tetragonal UPd2Ge2 in I4/mmm, No. 139 by rVV10 (remark: not the ground state) -> volume per atom 19 A^3/atom
rhombohedral Nb3Mo3GaGe in R3, No. 146 by DFT-PBEsol -> E_form -0.3 eV per atom
tetragonal Ba5Se4Te in I4/m, No. 87 by DFT-HSE06 -> calculated direct gap E_g,dir 2.787 eV
cubic Sc4SiTe3 in Pm-3m, No. 221 by DFT-PBEsol -> mean density of states in a window of roughly ±0.2 eV centred on E_F 0.448 states/eV per atom, polycrystalline shear modulus in the Voigt-Reuss-Hill approximation 40.60 GPa, modulus of elasticity (Hill average) 103.3 GPa, elastic stiffness constant C11 185.5 GPa, elastic stiffness constant C12 20.59 GPa, elastic stiffness constant C44 24.18 GPa
orthorhombic Ga3N2P in Cmc21, No. 36 by DFT-HSE06 -> E_form -0.4 eV per atom
Ruddlesden-Popper Ca3Ti2O7, (001) plane strained biaxially by +1.5%, remaining dimensions unchanged by DFT-HSE06 -> calculated energy band gap 3.9 eV [experimental value: unstrained Ca3Ti2O7 (Cmc21): band gap 3.94 eV (single crystal, 300 K, optical absorption)]
orthorhombic carbon disulfide (CS2) in Cmce, No. 64, (001) plane strained biaxially by -2.4%, remaining dimensions unchanged by CAM-B3LYP -> calculated energy band gap 7.0 eV
hexagonal ZrNbMo2S8 in P-6m2, No. 187 by GFN1-xTB (tight binding) (remark: doubtful: it relaxed to a cell whose proportions differ from the given one's by over 8%) -> mean density of states in a window of roughly ±0.4 eV centred on E_F 0.365 states/eV per atom
tetragonal Co4PtGe4 in I4/mmm, No. 139 by MACE-MPA-0 (machine-learned potential) -> elastic stiffness constant C11 169.2 GPa, elastic stiffness constant C12 91.91 GPa, elastic stiffness constant C13 105.6 GPa, elastic stiffness constant C33 202.6 GPa, elastic stiffness constant C44 -8.79 GPa
In2GaAs3 in C2/m, at 4 GPa by PBEsol+D3(BJ) -> mean density of states in a window of roughly ±0.4 eV centred on E_F 0.292 states/eV per atom
rhombohedral Li3AuCl4 in R3m, No. 160 by DFT-r2SCAN -> E_form -1.5 eV per atom
tetragonal Y2Zn2Tl in P4/mbm, No. 127 by DFT-PBEsol (remark: doubtful) -> mean density of states in a window of roughly ±0.2 eV centred on E_F 0.713 states/eV per atom
HfTa2Se4 in C2/m by BEEF-vdW -> mean density of states in a window of roughly ±0.2 eV centred on E_F 0.636 states/eV per atom
trigonal Mn2Ga2Si in P-3m1, No. 164, ferromagnetic by RPA@PBEsol (remark: doubtful: it includes the strain energy of another functional's geometry) -> E_form -0.2 eV per atom
triclinic C8H8O2Se2 in P-1, No. 2 by rVV10 -> E_form -0.2 eV per atom
monoclinic Nb3Hf2Ta3C8 in P2/m, No. 10 by MACE-MPA-0 (machine-learned potential) -> volume per atom 12 A^3/atom
tetragonal Zr5S4 in I4/m, No. 87, pressurized to 5 GPa by GFN1-xTB (tight binding) -> mean density of states in a window of roughly ±0.2 eV centred on E_F 2.090 states/eV per atom
rhombohedral Cd7PbS7Se in R3m, No. 160 by DFT-HSE06 -> calculated energy band gap 1.8 eV
rhombohedral MnAl2GeO6 in R3, No. 146 by HISS (remark: doubtful) -> direction-averaged hole mass m_h (harmonic mean) 2.706 m_e
trigonal TiMo3S6Te2 in P3m1, No. 156, with the lattice vectors of ZrMo3S6Te2 by DFT (LDA) -> mean density of states in a window of roughly ±0.4 eV centred on E_F 0.236 states/eV per atom
monoclinic Nb3WCo2Si4 in C2, No. 5 by PET-OMat-S (machine-learned potential) -> volume per atom 14 A^3/atom
Mo5CrN6 in C2/m by PBEsol+SOC -> net magnetization 0.3 μB/atom
hexagonal CePt2Zn3 in P6/mmm, No. 191, (0001) plane strained biaxially by -3%, remaining dimensions unchanged by DFT-r2SCAN -> mean density of states in a window of roughly ±0.2 eV centred on E_F 1.063 states/eV per atom, near-E_F spin polarization 52.55 %, largest on-site spin moment 0.506 μ_B
tetragonal CdTeMoO6 in P-421m, No. 113, uniaxial [110] strain of +3% by DFT-r2SCAN -> calculated direct gap E_g,dir 3.515 eV [experimental value: unstrained CdTeMoO6 (tetragonal, P-421m): band gap 3.59 eV]
Tl2CuAuI6 in I4/mmm, on the lattice of Cs2CuAuI6 by DFT-PBEsol (remark: doubtful: two programs disagree under PBEsol) -> calculated energy band gap 0.4 eV
ε-dititanium nitride, -2.4% isotropic strain within the (100) plane by r2SCAN+D3(BJ) -> volume per atom 12 A^3/atom [experimental value: unstrained Ti2N (P42/mnm): volume 12.37 Å³/atom (diffraction)]
rhombohedral Pb3Mg2Se5 in R-3m, No. 166, +1% isotropic strain within the (11-20) plane by DFT-HSE06 -> out-of-plane strain ε_⊥ for the (11-20) orientation -0.861 %
triclinic C6H16Cu2N2O12 in P-1, No. 2 by MACE-MPA-0+D3(BJ) (machine-learned potential) -> frequency of the lowest Γ-point optical mode (negative values denote imaginary frequencies) 59.90 cm^-1
NbIr in P2/m by DFT-r2SCAN -> density 14.87 g cm⁻³, avg. NN distance r_NN 2.761 Å, lattice constant a 4.879 Å, cell length b 2.845 Å, lattice constant c 7.120 Å, angle β between the conventional lattice vectors a and c 104.8 deg [experimental value: NbIr (L1_0, P4/mmm): density 15.2 g/cm³]
monoclinic Ti2NbSiGe5 in C2, No. 5, pressurized to 8 GPa by MACE-MPA-0 (machine-learned potential) -> volume per atom 15 A^3/atom
monoclinic Fe2Co2Pt5Au3 in Cm, No. 8 by DFT-HSE06 -> net magnetization 1.1 μB/atom
monoclinic Sn4Si7C in Pm, No. 6, (010) plane strained biaxially by +2%, remaining dimensions unchanged by DFT-r2SCAN -> mean density of states in a window of roughly ±0.4 eV centred on E_F 0.123 states/eV per atom, E_strained − E_unstrained 9.757 meV per atom, average in-plane stress (tensile positive) 3.447 GPa